| Crystal | Symmetry | System | Functional | Remark | Result | measured |
|---|---|---|---|---|---|---|
| FeRhPdAl | Pmmm, orthorhombic | - | GGA-PBE | not the ground state | electronic DOS in a window of about ±0.2 eV centered on the Fermi energy 0.790 states/eV per atom; average electron speed at the Fermi level 3.030 10⁵ m/s; spin polarization near the Fermi level -54.85 %; largest local magnetic moment (spin contribution) 2.945 Bohr magnetons | - |
| BiSbSe2Te | - | two-dimensional structure | revPBE | - | electron affinity (EA) 4.32 eV | - |
| MgIn3 | Pm-3m, cubic | - | CHGNet 0.3.0 (machine-learned potential) | - | bulk modulus 26 GPa | - |
| KAlZr2O6 | Amm2, orthorhombic | - | GGA-PBE | - | D_calc 3.071 g/cm³; mean nearest-neighbor separation 1.978 Å; cell parameter a 7.311 Å; b-axis length 5.727 Å; unit-cell edge length c 8.898 Å; mean first-shell distance ⟨R⟩ for the Al site 1.838 Å | - |
| Gd2OSe2 | Pnma | - | LDA | - | largest local magnetic moment (spin contribution) 6.867 Bohr magnetons | - |
| ordered Na0.5Li0.5NbO3 | R3, rhombohedral | - | GGA-PBE | - | directional harmonic mean hole mass ⟨1/mh*⟩⁻¹ 2.946 mₑ | - |
| Co2NiSi6 | I4/mmm | +1% uniaxial strain along [110] | PET-OMAD-S (machine-learned potential) | - | total energy per atom referenced to zero strain 0.696 meV per atom; applied uniaxial stress (σ > 0 for tension) 1.709 GPa | - |
| EuCo2Al9 | P6/mmm, hexagonal | - | GGA-PBE | - | cell parameter a 7.877 Å; unit-cell edge length c 3.878 Å; D_calc 4.085 g/cm³; mean nearest-neighbor separation 2.510 Å; minimum first-shell distance around Eu 3.490 Å; maximum first-shell Eu–neighbour separation r_max 3.939 Å | a = 7.865, c = 3.898 Å (293 K, diffraction) |
| TiSiC2 | P-4m2, tetragonal | - | GGA-PBEsol | - | bulk modulus 189 GPa | - |
| Mg4ReN4 | P-43m, cubic | - | GGA-PBEsol | - | calculated bandgap 0.00 eV | - |
| vacancy-ordered double perovskite Cs2SnCl6 | - | +2.4% axial strain along [001] at fixed cross-section | GGA-PBEsol | without LO-TO splitting | highest-frequency Γ mode without LO–TO splitting 293 cm⁻¹ | unstrained Cs2SnCl6 (vacancy-ordered double perovskite, Fm-3m): highest zone-centre phonon 308 cm⁻¹ (powder, Raman spectroscopy) |
| AuLiZn2 | Fm-3m, cubic | in the unit cell of AuScZn2 | PET-OMAD-S (machine-learned potential) | - | bulk modulus 54 GPa | - |